First-principles data

Formula & Symmetry & Case & Method & Remark & Result & observed \\
\hline
AlCdZr$_{2}$ & P4/mmm, tetragonal & - & LDA & - & C$_{13}$ 93.62 GPa; C$_{33}$ 153.2 GPa; C$_{44}$ 89.45 GPa; ν (Hill average) 0.318; aggregate compressional wave velocity V$_{P}$ 4.968 km/s; transverse sound velocity v$_{t}$ of the polycrystalline aggregate 2.569 km/s & - \\
ordered Cd$_{0.5}$Zn$_{0.5}$Rh & Fm$\bar{3}$m, cubic & - & PBEsol & - & formation energy per atom -0.15 eV per atom & - \\
La2Cd4Zn2GaSn & C222 & - & HSE06 & - & formation energy per atom -0.35 eV per atom & - \\
Ga$_{4}$S$_{4}$SeTe & Imm2, orthorhombic & - & r²SCAN & - & density 3.992 g/cm³; mean nearest-neighbour (NN) spacing 2.326 Å; unit-cell parameter a 6.927 Å; b lattice parameter 7.121 Å; lattice constant c 10.35 Å; avg. distance from Te to its 2 NNs 2.554 Å & - \\
GaInLi$_{2}$Se$_{4}$ & I$\bar{4}$, tetragonal & - & PBEsol & - & ε$_{s}$ 8.9 & - \\
Pd$_{7}$Y & Fm$\bar{3}$m, cubic & - & GFN1-xTB (tight binding) & - & aggregate compressional wave velocity V$_{P}$ 4.034 km/s; transverse sound velocity v$_{t}$ of the polycrystalline aggregate 1.760 km/s; Debye characteristic temperature from elastic data 231.6 K & - \\
Cd$_{2}$Se$_{3}$TeZn$_{2}$ & R3m, rhombohedral & - & r²SCAN & - & direction-averaged hole mass m$_{h}$ (harmonic mean) 0.265 m_e & - \\
ordered Hf$_{0.5}$Zr$_{0.5}$Mn$_{2}$ & F$\bar{4}$3m, cubic & - & AM05 & - & average DOS within approximately ±0.2 eV of the Fermi level 1.099 states/eV per atom; electron spin polarization in an energy window around E$_{F}$ 35.44 %; highest spin magnetic moment among all atomic sites 0.751 μ_B & - \\
MgCd3Se2Te2 & P3m1 & at 8 GPa & LDA & - & computed lowest direct band-gap energy E$_{dir}$ 0.617 eV & - \\
KSnAs & R3m & - & LDA & doubtful & electron effective mass m* 0.08 m_e & - \\
CaCuNiSi & P$\bar{6}$m2, hexagonal & - & PET-OMat-S (machine-learned potential) & - & formation energy per atom -0.43 eV per atom & - \\
2H-Au & - & - & LDA (VWN) & - & computed band gap 0.00 eV & Au (phase not stated): band gap = 0 eV (a metal, no gap) \\
Be$_{2}$CdS$_{4}$Te$_{2}$Zn$_{3}$ & P1, triclinic & - & PET-MAD-S 1.6+D3(BJ) (machine-learned potential) & - & formation energy per atom -0.84 eV per atom & - \\
Cu$_{4}$Ga$_{2}$Ti$_{3}$ & P$\bar{6}$2m, hexagonal & - & HSE06 & - & formation energy per atom -0.21 eV per atom & - \\
B$_{4}$CCl$_{6}$O & R3m, rhombohedral & at 1.5 GPa & rVV10 & - & atomic volume 19.0 A^3/atom & B4CCl6O (R3m) at ambient pressure: volume = 22.69 Å³/atom (292 K, diffraction) \\
Ga2Al3N5 & R3m & - & HSE12+SOC & - & computed band gap 4.61 eV & Al0.6Ga0.4N (alloy, wurtzite, P63mc): band gap = 4.72 eV (film, 295 K, optical transmission) \\
SbTe$_{2}$Tl & R3m, rhombohedral & - & PET-OMat-S (machine-learned potential) & - & formation energy per atom -0.23 eV per atom & - \\
AlO$_{4}$ScZn & R3m, rhombohedral & -3.6% uniaxial strain along [0001], other dimensions held & PBEsol & - & computed lowest direct band-gap energy E$_{dir}$ 3.395 eV & - \\
NaAgO2 & C2/c & - & LDA & - & transverse sound velocity v$_{t}$ of the polycrystalline aggregate 1.962 km/s; Debye characteristic temperature from elastic data 272.2 K & - \\
GeMnRhTi & F$\bar{4}$3m, cubic & - & PBEsol & - & polycrystalline shear modulus in the Voigt-Reuss-Hill approximation 107.4 GPa; VRH Young's modulus 278.6 GPa; C$_{11}$ 376.5 GPa; C$_{12}$ 154.3 GPa; C$_{44}$ 105.0 GPa & - \\
Ag2CrO2 & P-3m1 & - & r2SCAN+SOC & - & average DOS within approximately ±0.2 eV of the Fermi level 0.351 states/eV per atom; highest spin magnetic moment among all atomic sites 2.731 μ_B; highest atom-resolved orbital moment m$_{L}$ in absolute value 0.026 μ_B & - \\
AsMg$_{2}$PSr & P$\bar{3}$m1, trigonal & 2 + 2 superlattice & PET-MAD-S 1.6 (machine-learned potential) & - & Tr(κ$_{L}$)/3 at 300 K 5.300 W/(m·K); κ$_{L}$ perpendicular to c at 300 K 6.151 W/(m·K); κ$_{L}$ along the c axis at 300 K 3.596 W/(m·K); Tr(κ$_{L}$)/3 at 300 K with zero isotopic mass variance 5.369 W/(m·K) & - \\
ordered Ba$_{0.25}$Ca$_{0.75}$Te & P4/mmm, tetragonal & - & r²SCAN & - & atomic volume 35.8 A^3/atom & - \\
Ga$_{2}$SeTe$_{2}$ & Cc, monoclinic & -1.5% biaxial strain in the (010) plane, other dimensions held & r²SCAN & without LO-TO splitting & highest Γ-point phonon frequency 274 cm-1 & - \\